Calculated properties

According to DFT-LDA, beta-SnSe [Cmcm] (+1.5% biaxial strain in the (010) plane) has an average volume per atom of 25.8 Å3/atom. In the lab, unstrained SnSe (Fm-3m) shows a volume of 27.27 Å³/atom (diffraction). At the DFT (PBE) level, Hf₂W₂AlC₃ [No. 164] ((0001)-plane biaxial strain: -3%) shows an average volume per atom of 12.8 Å3/atom. According to DFT (PBE), Fe2Pt3PdNi2 [Pmm2] (-0.8% uniaxial strain along [001]) has a DOS within ~0.2 eV of EF of 0.870 states/eV per atom, a spin polarization ratio near the Fermi energy of -51.43 % and a maximum spin magnetic moment on a single atom of 3.133 μ_B. At the DFT (PBE) level, Co₅Pd₃ [No. 187] (ε_[0001] = +0.5%, uniaxial) shows a DOS within ~0.2 eV of EF of 1.086 states/eV per atom, a spin polarization ratio near the Fermi energy of -57.32 %, a maximum spin magnetic moment on a single atom of 1.855 μ_B, an elastic strain energy of 0.253 meV/atom and an applied uniaxial stress (σ > 0 for tension) of 1.289 GPa. At the DFT (PBEsol) level, Li₈HfO₆ [No. 148] (+3.6% biaxial strain parallel to (0001), zero out-of-plane strain) shows a hole conductivity effective mass (directional harmonic mean) of 1.243 m₀, an elastic strain energy of 14.75 meV/atom and a mean biaxial stress (tension positive) of 7.549 GPa. According to PBE+SOC, TiSiC₂ [No. 186] has an average electron effective mass of 0.42 m₀. According to DFT (PBE), Ga₃As₂Bi [No. 119] has an elastic tensor component C44 of 33.86 GPa, a νH of 0.262, a longitudinal wave speed cL in a polycrystal of 3.842 km s⁻¹, a transverse sound velocity vt of the polycrystalline aggregate of 2.182 km s⁻¹ and a θD from elastic constants of 241.5 K. According to DFT (PBEsol), Hf₂ZrSnO₈ [No. 6] has a formation energy of -3.12 eV per atom. At the PET-OMat-S (machine-learned potential) level, Ga₂Al₂SbAs₃ [No. 8] shows a θD from elastic constants of 321.2 K. At the HSE06 hybrid DFT level, VSnTe₄ [No. 10] shows a magnetization M of 0.00 Bohr magnetons per atom. According to r2SCAN meta-GGA, Sn₃Si₅ [No. 15] (ε_[100] = -3.6%, uniaxial) has a calculated E_gap of 0.43 eV. At the WC level, hcp Co [P63/mmc] shows an average volume per atom of 10.4 Å3/atom. Measurements on Co (P63/mmc) find a volume of 11.08 Å³/atom (diffraction). According to DFT (PBEsol), RbLuAg8Sb4 [C2/m] (remark: doubtful: it includes the strain energy of another functional's geometry) has a formation energy of -0.12 eV per atom. At the DFT-LDA level, HgPbSTe [R3m] (remark: without LO-TO splitting) shows a maximum zone-center phonon frequency (no LO-TO splitting) of 185 cm-1. At the DFT (PBE) level, KRbMn₂O₃ [No. 166] (at p = 3 GPa) shows a magnetization M of 1.13 Bohr magnetons per atom. At the PBE+D3 level, Ga₃P₂As [No. 156] shows a hole conductivity effective mass (directional harmonic mean) of 0.178 m₀.